Relaxed structures from a DFT study of interstitial C in InSe (R3m)

They can include metastable forms and reference structures, such as a clean host or a free molecule. Learned potentials proposed many of the starting structures, and made any amorphous part.

A periodic cell (CIn24Se24, charge +1, atomic moments summing to 0.7 μB), relaxed in r2SCAN+rVV10 with forces of up to 0.23 eV/Å left:
49
Lattice="-8.0384 2.3205 -8.4174 -2.0096 -8.1217 -8.4174 -10.048 1.1602 8.4174" pbc="T T T"
In -10.063 -5.791 -14.111
Se -10.069 -3.415 -12.948
Se -8.144 -3.111 -10.419
Se -6.056 -5.818 -9.664
Se -11.951 -2.306 -9.701
Se -10.04 -5.82 -9.635
C -8.042 -1.906 -9.148
In -16.084 -4.622 -8.472
In -12.056 -4.606 -8.396
In -9.998 -1.075 -8.373
In -6.066 -1.087 -8.385
In -8.032 -4.93 -8.173
In -16.086 -4.617 -5.686
In -4.076 -4.538 -5.697
In -14.013 -1.109 -5.692
In -12.078 -4.605 -5.612
In -10.072 -1.091 -5.589
In -6.02 -1.089 -5.592
In -8.055 -4.577 -5.398
Se -16.055 -2.263 -4.472
Se -14.098 -5.775 -4.376
Se -14.048 1.183 -4.369
Se -6.038 1.247 -4.363
Se -10.093 -5.813 -4.322
Se -5.98 -5.771 -4.336
Se -12.061 -2.286 -4.343
Se -4.021 -2.274 -4.349
Se -8.04 -2.223 -4.301
Se -10.027 1.231 -4.332
Se -12.092 -4.596 -1.33
Se -8.006 -4.627 -1.333
Se -14.152 -1.102 -1.312
Se -10.08 -1.113 -1.34
Se -6.021 -1.142 -1.28
Se -2.001 -1.148 -1.314
Se -16.101 2.342 -1.315
Se -12.036 2.354 -1.286
In -12.066 -6.91 -0.057
In -10.039 -3.451 -0.126
In -5.974 -3.487 -0.064
In -14.085 -3.418 -0.056
In -8.071 -0.064 0.002
In -12.1 0.022 -0.038
In -3.994 -0.041 0.009
In -10.029 -3.429 2.642
In -12.069 0.026 2.759
In -8.04 -0.004 2.793
In -4.005 0.032 2.797
Se -10.066 -1.173 4.027

A periodic cell (CIn24Se24, charge +1, net moment 1 μB), relaxed in HSE06 with forces of up to 0.23 eV/Å left:
49
Lattice="-8.0384 2.3205 -8.4174 -2.0096 -8.1217 -8.4174 -10.048 1.1602 8.4174" pbc="T T T"
In -10.078 -5.748 -14.035
Se -10.016 -3.38 -12.846
Se -10.085 -5.771 -9.74
Se -6.062 -5.786 -9.732
Se -12.08 -2.298 -9.729
Se -8.1 -2.34 -9.589
In -12.091 -4.612 -8.467
In -4.077 -4.606 -8.455
In -2.084 -8.076 -8.392
In -8.07 -4.721 -8.411
In -16.075 -4.596 -8.418
In -6.043 -1.165 -8.39
In -10.136 -1.136 -8.392
In -12.079 -4.617 -5.685
In -4.046 -4.611 -5.668
In -14.078 -1.142 -5.679
In -8.073 -4.666 -5.623
In -16.11 -4.636 -5.62
In -6.019 -1.152 -5.614
In -10.08 -1.134 -5.617
Se -10.111 -5.88 -4.455
Se -14.061 -5.831 -4.435
Se -6.036 -5.778 -4.381
Se -16.131 -2.255 -4.447
Se -12.096 -2.315 -4.393
Se -8.056 -2.329 -4.405
Se -3.955 -2.296 -4.412
Se -14.146 1.189 -4.447
Se -10.094 1.207 -4.395
Se -6.063 1.181 -4.381
Se -10.125 -1.118 -1.43
Se -12.114 -4.63 -1.291
Se -8.063 -4.614 -1.284
Se -14.131 -1.133 -1.317
Se -6.047 -1.15 -1.331
Se -2.049 -1.141 -1.258
Se -12.106 2.364 -1.31
Se -16.131 2.354 -1.216
In -10.097 -3.401 -0.158
In -8.107 -0.008 -0.176
In -12.104 0.028 -0.097
In -6.036 -3.451 -0.044
In -4.079 0.033 -0.03
In -8.108 -0.05 2.614
In -10.057 -3.377 2.659
In -11.994 -0.028 2.687
In -4.07 0.039 2.756
C -10.053 -1.074 3.39
Se -9.805 -1.348 5.107

A periodic cell (CIn24Se24, charge -1, net moment 1 μB), relaxed in HSE06 with forces of up to 0.43 eV/Å left:
49
Lattice="-8.0384 2.3205 -8.4174 -2.0096 -8.1217 -8.4174 -10.048 1.1602 8.4174" pbc="T T T"
In -10.08 -5.71 -14.073
Se -9.998 -3.36 -12.895
Se -10.058 -5.756 -9.741
Se -6.077 -5.798 -9.679
Se -12.079 -2.298 -9.692
Se -8.084 -2.4 -9.497
In -12.087 -4.641 -8.47
In -2.056 -8.083 -8.43
In -16.047 -4.578 -8.41
In -10.108 -1.139 -8.388
In -8.077 -4.745 -8.328
In -12.096 -4.641 -5.681
In -4.036 -4.596 -5.673
In -14.125 -1.12 -5.679
In -8.093 -4.697 -5.565
In -16.068 -4.565 -5.637
In -10.087 -1.111 -5.616
In -5.991 -1.14 -5.645
Se -16.171 -2.209 -4.45
Se -10.141 -5.895 -4.442
Se -14.084 -5.826 -4.442
Se -6.013 -5.777 -4.362
Se -12.114 -2.308 -4.425
Se -8.049 -2.308 -4.426
Se -3.964 -2.287 -4.422
Se -14.192 1.196 -4.436
Se -10.092 1.234 -4.408
Se -6.05 1.21 -4.439
Se -17.897 0.878 -3.253
Se -10.116 -1.117 -1.407
Se -6.024 -1.143 -1.351
Se -12.132 -4.647 -1.344
Se -8.042 -4.627 -1.346
Se -14.124 -1.154 -1.345
Se -12.092 2.368 -1.337
Se -2.051 -1.149 -1.25
Se -16.065 2.371 -1.189
In -10.092 -3.453 -0.161
In -6.068 -3.44 -0.055
In -12.118 0.037 -0.066
In -8.073 0.004 -0.136
In -14.103 -3.451 -0.047
In -16.064 0.003 -0.001
In -4.056 0.004 0.001
In -10.055 -3.237 2.605
In -8.237 -0.113 2.631
In -11.913 -0.071 2.712
In -4.127 0.036 2.778
C -10.078 -1.118 3.352

A periodic cell (CIn24Se24, charge -2), relaxed in HSE06:
49
Lattice="-8.0384 2.3205 -8.4174 -2.0096 -8.1217 -8.4174 -10.048 1.1602 8.4174" pbc="T T T"
In -10.039 -5.884 -14.062
Se -10.187 -3.506 -12.898
Se -6.058 -5.882 -9.937
Se -12.035 -2.281 -9.666
Se -9.891 -5.682 -9.645
Se -7.938 -2.412 -9.573
In -11.924 -4.644 -8.478
In -16.09 -4.563 -8.436
In -9.958 -1.194 -8.432
In -7.304 -4.54 -8.002
C -5.325 -3.897 -7.038
In -5.774 -1.855 -6.109
In -16.243 -4.716 -5.665
In -12.125 -4.639 -5.718
In -14.123 -1.198 -5.65
In -10.003 -1.209 -5.665
In -8.216 -4.84 -5.442
In -4.382 -4.668 -5.299
Se -14.137 -5.81 -4.499
Se -7.923 -2.353 -4.537
Se -6.102 0.976 -4.539
Se -14.142 1.164 -4.494
Se -16.153 -2.354 -4.427
Se -12.07 -2.331 -4.427
Se -10.093 1.122 -4.437
Se -10.308 -5.87 -4.257
Se -4.012 -2.236 -4.144
Se -6.265 -6.024 -4.023
Se -13.983 -0.877 -1.66
Se -16.109 2.583 -1.412
Se -8.049 -4.551 -1.269
Se -10.04 -1.089 -1.25
Se -12.123 -4.51 -1.196
Se -1.978 -1.167 -1.238
Se -6.029 -1.121 -1.2
Se -12.038 2.367 -1.195
In -14.226 -3.16 -0.356
In -15.975 0.243 -0.253
In -12.086 -6.872 0.009
In -10.054 -3.392 0
In -6.014 -3.448 0
In -12.121 0.009 -0.03
In -3.978 0.097 -0.043
In -8.034 0.171 -0.049
In -8.143 0.03 2.725
In -10.143 -3.495 2.768
In -12.181 -0.085 2.777
In -4.054 0.043 2.761
Se -10.102 -1.182 4.011

A periodic cell (CIn24Se24, charge +1, net moment 1 μB), relaxed in DD-RSH-CAM with forces of up to 0.46 eV/Å left:
49
Lattice="-8.0384 2.3205 -8.4174 -2.0096 -8.1217 -8.4174 -10.048 1.1602 8.4174" pbc="T T T"
In -10.078 -5.749 -14.026
Se -10.015 -3.381 -12.836
Se -10.085 -5.771 -9.75
Se -6.062 -5.786 -9.742
Se -12.081 -2.298 -9.739
Se -8.101 -2.337 -9.599
In -12.091 -4.612 -8.476
In -4.077 -4.606 -8.465
In -2.084 -8.075 -8.399
In -8.07 -4.719 -8.421
In -16.076 -4.596 -8.427
In -6.042 -1.166 -8.396
In -10.137 -1.136 -8.399
In -12.079 -4.617 -5.676
In -4.046 -4.612 -5.658
In -14.078 -1.142 -5.67
In -8.072 -4.667 -5.613
In -16.109 -4.636 -5.61
In -6.019 -1.152 -5.603
In -10.08 -1.134 -5.607
Se -10.111 -5.879 -4.444
Se -14.061 -5.831 -4.423
Se -6.036 -5.778 -4.37
Se -16.131 -2.256 -4.438
Se -12.096 -2.315 -4.383
Se -8.055 -2.329 -4.395
Se -3.955 -2.297 -4.401
Se -14.146 1.188 -4.436
Se -10.095 1.207 -4.385
Se -6.063 1.18 -4.371
Se -10.125 -1.119 -1.439
Se -12.115 -4.63 -1.302
Se -8.063 -4.615 -1.296
Se -14.132 -1.132 -1.327
Se -6.047 -1.149 -1.342
Se -2.048 -1.142 -1.268
Se -12.107 2.365 -1.32
Se -16.133 2.352 -1.226
In -10.097 -3.404 -0.168
In -8.107 -0.008 -0.185
In -6.037 -3.451 -0.053
In -12.104 0.028 -0.107
In -4.078 0.033 -0.039
In -8.105 -0.049 2.623
In -10.057 -3.376 2.668
In -11.996 -0.027 2.696
In -4.071 0.039 2.766
C -10.053 -1.073 3.386
Se -9.804 -1.346 5.11

A periodic cell (CIn24Se24, charge -1, net moment 1 μB), relaxed in DD-RSH-CAM with forces of up to 0.20 eV/Å left:
49
Lattice="-8.0384 2.3205 -8.4174 -2.0096 -8.1217 -8.4174 -10.048 1.1602 8.4174" pbc="T T T"
In -10.08 -5.71 -14.064
Se -9.998 -3.36 -12.885
Se -10.058 -5.756 -9.751
Se -6.077 -5.797 -9.689
Se -12.08 -2.298 -9.702
Se -8.084 -2.399 -9.506
In -12.087 -4.641 -8.479
In -2.056 -8.081 -8.438
In -16.047 -4.578 -8.418
In -10.109 -1.138 -8.396
In -8.077 -4.745 -8.336
In -12.096 -4.641 -5.672
In -4.036 -4.597 -5.664
In -14.125 -1.12 -5.669
In -8.092 -4.697 -5.556
In -16.068 -4.566 -5.628
In -10.087 -1.111 -5.607
In -5.991 -1.14 -5.636
Se -10.141 -5.895 -4.431
Se -14.084 -5.826 -4.43
Se -6.013 -5.777 -4.352
Se -12.114 -2.309 -4.415
Se -8.049 -2.308 -4.417
Se -3.964 -2.287 -4.411
Se -16.171 -2.21 -4.44
Se -14.191 1.195 -4.425
Se -10.092 1.234 -4.398
Se -6.05 1.209 -4.429
Se -17.897 0.879 -3.252
Se -12.133 -4.646 -1.355
Se -8.042 -4.627 -1.357
Se -14.124 -1.154 -1.355
Se -10.117 -1.118 -1.416
Se -6.025 -1.143 -1.36
Se -2.051 -1.149 -1.258
Se -12.093 2.368 -1.348
Se -16.066 2.371 -1.197
In -10.092 -3.454 -0.17
In -14.103 -3.451 -0.056
In -6.068 -3.44 -0.064
In -12.119 0.037 -0.076
In -8.073 0.004 -0.145
In -16.063 0.002 -0.009
In -4.057 0.004 -0.008
In -10.055 -3.24 2.613
In -8.234 -0.112 2.639
In -11.916 -0.068 2.721
In -4.127 0.037 2.787
C -10.079 -1.117 3.347

A periodic cell (CIn24Se24, charge -2), relaxed in DD-RSH-CAM:
49
Lattice="-8.0384 2.3205 -8.4174 -2.0096 -8.1217 -8.4174 -10.048 1.1602 8.4174" pbc="T T T"
In -10.04 -5.887 -14.054
Se -10.19 -3.507 -12.894
Se -6.055 -5.879 -9.943
Se -12.033 -2.279 -9.675
Se -9.88 -5.676 -9.649
Se -7.94 -2.411 -9.586
In -11.921 -4.643 -8.487
In -16.09 -4.566 -8.445
In -9.957 -1.192 -8.44
In -7.32 -4.543 -8.015
C -5.344 -3.885 -7.037
In -5.779 -1.838 -6.096
In -16.242 -4.72 -5.657
In -12.121 -4.639 -5.712
In -10.002 -1.209 -5.657
In -14.122 -1.199 -5.641
In -8.211 -4.837 -5.432
In -4.387 -4.665 -5.301
Se -14.134 -5.81 -4.491
Se -7.925 -2.352 -4.524
Se -6.102 0.963 -4.535
Se -14.144 1.167 -4.49
Se -16.154 -2.357 -4.42
Se -12.068 -2.332 -4.419
Se -10.095 1.122 -4.427
Se -10.307 -5.865 -4.245
Se -4.013 -2.242 -4.139
Se -6.262 -6.021 -4.016
Se -13.981 -0.884 -1.665
Se -16.106 2.578 -1.423
Se -8.05 -4.553 -1.278
Se -10.038 -1.087 -1.262
Se -12.125 -4.509 -1.196
Se -1.975 -1.166 -1.248
Se -6.03 -1.121 -1.21
Se -12.035 2.364 -1.201
In -14.232 -3.16 -0.352
In -15.974 0.236 -0.262
In -3.976 0.095 -0.055
In -8.032 0.172 -0.058
In -12.081 -6.875 0.001
In -10.053 -3.39 -0.008
In -6.015 -3.449 -0.008
In -12.119 0.006 -0.036
In -8.145 0.036 2.734
In -10.144 -3.496 2.777
In -12.178 -0.087 2.788
In -4.053 0.046 2.768
Se -10.099 -1.185 4.023

A periodic cell (CIn24Se24), relaxed in HSE06:
49
Lattice="-8.0384 2.3205 -8.4174 -2.0096 -8.1217 -8.4174 -10.048 1.1602 8.4174" pbc="T T T"
In -10.051 -5.828 -14.132
Se -10.023 -3.523 -12.86
Se -10.019 -5.796 -9.811
Se -12.019 -2.234 -9.818
Se -5.97 -5.746 -9.725
Se -7.994 -2.354 -9.64
In -16.117 -4.534 -8.627
In -11.952 -4.534 -8.562
In -8.047 -4.706 -8.455
In -10.038 -1.139 -8.5
In -16.155 -4.63 -5.88
In -11.893 -4.289 -5.803
In -8.095 -4.756 -5.675
In -17.984 -1.305 -5.679
In -14.081 -1.061 -5.706
In -10.051 -1.075 -5.705
In -6.062 -1.126 -5.67
In -4.092 -4.772 -5.638
Se -13.932 -5.796 -5.032
Se -14.229 1.246 -4.619
Se -15.96 -2.462 -4.452
Se -8.084 -2.349 -4.506
Se -6.096 -5.912 -4.4
Se -10.187 -5.718 -4.405
Se -12.053 -2.136 -4.386
Se -10.023 1.198 -4.42
Se -5.989 1.19 -4.443
Se -4.368 -2.559 -4.191
Se -8.055 -4.52 -1.401
Se -1.991 -1.126 -1.428
Se -16.088 2.328 -1.39
Se -12.059 -4.572 -1.281
Se -6.069 -1.099 -1.26
Se -10.173 -1.055 -1.152
Se -12.008 2.39 -1.25
Se -13.872 -0.999 -0.976
In -12.017 -6.924 -0.108
In -6.012 -3.473 -0.073
In -4.009 0.046 -0.062
In -14.048 -3.43 0.016
In -10.029 -3.412 -0.039
In -16.058 0.068 -0.017
In -8.051 0.06 0.021
In -11.924 0.29 0.349
C -11.362 0.69 2.426
In -9.051 0.342 2.586
In -4.086 -0.097 2.735
In -11.987 -0.62 4.042
Se -9.604 -1.583 4.349

A periodic cell (CIn24Se24), relaxed in DD-RSH-CAM:
49
Lattice="-8.0384 2.3205 -8.4174 -2.0096 -8.1217 -8.4174 -10.048 1.1602 8.4174" pbc="T T T"
In -10.052 -5.825 -14.118
Se -10.024 -3.517 -12.85
Se -10.018 -5.795 -9.824
Se -12.016 -2.236 -9.828
Se -5.97 -5.746 -9.736
Se -7.997 -2.357 -9.647
In -16.116 -4.535 -8.636
In -11.953 -4.537 -8.572
In -8.047 -4.709 -8.462
In -10.038 -1.142 -8.502
In -16.156 -4.633 -5.873
In -11.896 -4.291 -5.794
In -8.097 -4.756 -5.662
In -17.984 -1.304 -5.672
In -14.085 -1.063 -5.699
In -10.055 -1.075 -5.69
In -6.059 -1.123 -5.664
In -12.125 2.229 -5.672
In -4.092 -4.768 -5.63
Se -13.932 -5.807 -5.037
Se -14.241 1.254 -4.623
Se -8.083 -2.346 -4.496
Se -6.096 -5.908 -4.388
Se -10.189 -5.719 -4.394
Se -15.96 -2.465 -4.443
Se -12.059 -2.137 -4.374
Se -10.027 1.199 -4.408
Se -5.991 1.192 -4.431
Se -4.366 -2.555 -4.187
Se -8.055 -4.521 -1.413
Se -1.993 -1.127 -1.434
Se -16.089 2.331 -1.401
Se -12.06 -4.575 -1.291
Se -6.066 -1.103 -1.275
Se -12.009 2.383 -1.256
Se -10.172 -1.055 -1.164
Se -13.873 -0.996 -0.984
In -12.015 -6.925 -0.114
In -6.011 -3.475 -0.085
In -10.029 -3.413 -0.051
In -4.014 0.048 -0.07
In -14.049 -3.429 0.006
In -16.061 0.072 -0.027
In -8.049 0.06 0.005
In -11.921 0.284 0.346
C -11.351 0.681 2.428
In -9.032 0.332 2.594
In -11.982 -0.608 4.067
Se -9.602 -1.586 4.359

A periodic cell (CIn24Se24), relaxed in r2SCAN+rVV10:
49
Lattice="-8.0384 2.3205 -8.4174 -2.0096 -8.1217 -8.4174 -10.048 1.1602 8.4174" pbc="T T T"
In -10.055 -5.819 -14.12
Se -10.025 -3.506 -12.841
Se -10.014 -5.798 -9.833
Se -12.02 -2.246 -9.831
Se -5.968 -5.75 -9.745
Se -8.003 -2.361 -9.648
In -16.111 -4.533 -8.628
In -11.952 -4.549 -8.564
In -8.044 -4.715 -8.452
In -10.045 -1.145 -8.491
In -16.157 -4.628 -5.877
In -11.895 -4.293 -5.802
In -8.091 -4.758 -5.667
In -17.982 -1.298 -5.681
In -14.086 -1.059 -5.707
In -10.057 -1.076 -5.693
In -6.062 -1.115 -5.677
In -4.092 -4.755 -5.645
Se -13.937 -5.806 -5.015
Se -14.237 1.255 -4.605
Se -8.083 -2.346 -4.491
Se -6.086 -5.905 -4.378
Se -10.183 -5.718 -4.384
Se -15.96 -2.46 -4.431
Se -12.063 -2.138 -4.363
Se -10.028 1.2 -4.395
Se -5.991 1.196 -4.419
Se -4.382 -2.549 -4.179
Se -8.055 -4.519 -1.426
Se -1.99 -1.126 -1.432
Se -16.088 2.337 -1.404
Se -12.063 -4.569 -1.304
Se -6.063 -1.101 -1.286
Se -12.009 2.381 -1.273
Se -10.168 -1.055 -1.178
Se -13.88 -0.994 -1.031
In -12.016 -6.915 -0.101
In -6.014 -3.474 -0.079
In -4.014 0.047 -0.059
In -14.05 -3.417 0.002
In -10.03 -3.41 -0.047
In -16.058 0.069 -0.028
In -8.045 0.059 0.014
In -11.932 0.276 0.343
C -11.35 0.676 2.432
In -9.019 0.328 2.594
In -4.086 -0.089 2.741
In -11.983 -0.624 4.074
Se -9.588 -1.588 4.371
